DFT results

When NbN in Fm-3m is calculated with PET-OMAD-S (machine-learned potential), the isotropic shear modulus μ (Hill approximation) is 167.1 GPa, the polycrystalline Young's modulus (Hill) is 432.8 GPa, the elastic modulus C11 is 687.0 GPa, the elastic modulus C12 is 184.2 GPa, the elastic modulus C44 is 126.4 GPa and the polycrystalline Poisson's ratio ν (Hill average) is 0.295. Experimentally, NbN (Fm-3m) has a shear modulus of 165 GPa (Voigt average of elastic constants measured by neutron scattering), a Young's modulus of 400 GPa (sound velocity), a C11 of 608 GPa (295 K, neutron scattering), a C12 of 134 GPa (295 K, neutron scattering), a C44 of 117 GPa (295 K, neutron scattering) and a Poisson's ratio of 0.26 (sound velocity).

We ran revTPSS on CaNi₂Si in P6₃/mmc and found that its electronic density of states near the Fermi level (within about 0.2 eV) is 0.555 states/eV per atom.

When SnGeSb4Se8 in Cm is calculated with PET-MAD-S 1.6 (machine-learned potential), the mean atomic volume is 29.1 Å³ per atom.

When PbSiS₄ in I4̄ (at 3 GPa) is calculated with PET-OMAD-S (machine-learned potential), the mean atomic volume is 22.0 Å³ per atom.

We ran SevenNet-l3i5 (machine-learned potential) on Cs2LiOs2O6 in R-3 (remark: doubtful: it relaxed to a cell whose proportions differ from the given one's by over 8%) and found that its formation energy per atom is -1.22 eV/atom.

We ran SevenNet-0 (machine-learned potential) on wurtzite aluminum arsenide in P6₃mc (-3% biaxial strain in the (0001) plane) and found that its mean atomic volume is 22.6 Å³ per atom. Experimentally, unstrained AlAs (F-43m) has a volume of 22.67 Å³/atom (diffraction).

When V₂Fe₂₁B₆ in Fm3̄m is calculated with PBE, the magnetization M is 1.27 μ_B/atom.

We ran PBE on ordered GeS₀.₅Se₀.₅ in P2₁/m (-2.4% uniaxial strain along [100], other dimensions held) and found that its computed Eg^dir is 0.940 eV. As measured, unstrained GeS0.5Se0.5 (alloy, Pnma) has a smallest direct gap of 1.38 eV (polarised absorption and photoreflectance).

We ran RPBE on GeBiSbS₄ in I4̄m2 and found that its mean atomic volume is 25.6 Å³ per atom.

We ran HSE06+D3(BJ) on In2AlPAs2 in I-4m2 and found that its computed E_gap is 1.25 eV.

When MgZn₂S₃ in P3m1 is calculated with r2SCAN, the elastic modulus C33 is 131.8 GPa, the elastic modulus C44 is 23.64 GPa, the polycrystalline Poisson's ratio ν (Hill average) is 0.320, the polycrystalline longitudinal sound velocity is 5.707 km/s, the transverse elastic wave velocity in the polycrystal is 2.934 km/s and the Debye temperature from elastic wave velocities is 357.5 K.

We ran PBE+D3 on a 2D form of GaSe (gallium selenide) (+1.5% uniaxial strain in its plane, at right angles to a shortest lattice vector) and found that its computed E_gap is 1.72 eV.